We ran PET-MAD-S 1.6+D3(BJ) (machine-learned potential) on ordered SnSe1.25S0.75 [P3m1, No. 156] and found that its softest optical mode frequency at q = 0 (negative if unstable) is 67.84 1/cm.
We ran GFN1-xTB (tight binding) on NiSi2 [Fm-3m] (-0.8% biaxial strain in the (110) plane) and found that its strain-induced change in total energy is 0.488 meV atom⁻¹ and its average in-plane normal stress (+ tensile, − compressive) is -0.585 GPa.
We ran LDA on MgZnAl4O8 [F-43m, No. 216] and found that its computed band-gap energy is 4.36 eV.
We ran r2SCAN+D3(BJ) on CrI2 [P21, No. 4] (remark: doubtful) and found that its computed band-gap energy is 0.70 eV.
We ran HSE06 on stannite Cu2ZnSnSe4 (biaxial ε_∥ = +4.5%, (001) plane) and found that its computed minimum direct energy gap is 0.180 eV. Experimentally, unstrained Cu2ZnSnSe4 (kesterite, I-4) has a band gap of 1.05 eV (direct, at zone centre, diffuse reflectance and transmission).
When ordered Si0.5Ge0.25Sn0.25 [P3m1, No. 156] (biaxial ε_∥ = +0.8%, (11-20) plane) is calculated with rSCAN, the computed band-gap energy is 0.00 eV.
We ran HSE06 on GeBi2Te4 [I-4m2, No. 119] (remark: doubtful: the step to a band edge, which was taken from another method's bands, may not hold here) and found that its computed band-gap energy is 0.00 eV. Measurements on GeBi2Te4 (R-3m) find a band gap of 0.2 eV.
When ordered Sn0.5Ge0.5C7 [P-4m2, No. 115] (biaxial ε_∥ = -1%, (001) plane) is calculated with GFN1-xTB (tight binding), the strain-induced change in total energy is 3.073 meV atom⁻¹ and the average in-plane normal stress (+ tensile, − compressive) is -6.797 GPa.